First-principles data

LDA gives Ti₄CN₃ (Pmmm) ((010) plane strained biaxially by -2%) a volume of 9.0 Å3/atom. PBE gives TiO₂-II (Pbcn) (ε_[010] = -1%, uniaxial) a volume of 10.5 Å3/atom. In experiments on unstrained TiO2 (P42/mnm), the volume is 10.41 Å³/atom (diffraction). PBEsol gives ZnSnN₂ (P6̄m2) a volume of 12.8 Å3/atom. PBE+D3(BJ) predicts that hexagonal La₂O₃ (P3̄m1) (under 3 GPa pressure) has a volume of 15.9 Å3/atom. Experiment gives La2O3 (Ia-3) at ambient pressure a volume of 18.62 Å³/atom (diffraction). PBEsol predicts that GaSb (P4/mmm) has a volume of 23.0 Å3/atom. PBE predicts that BaYbPCl (R3m) has a volume of 30.3 Å3/atom. LDA predicts that ordered Cd₀.₇₅Zn₀.₂₅S (P4̄3m) has a volume of 22.7 Å3/atom. PBE+D3 predicts that GaAlNAs (P3m1) ((0001) plane strained biaxially by -1%) has a volume of 16.5 Å3/atom.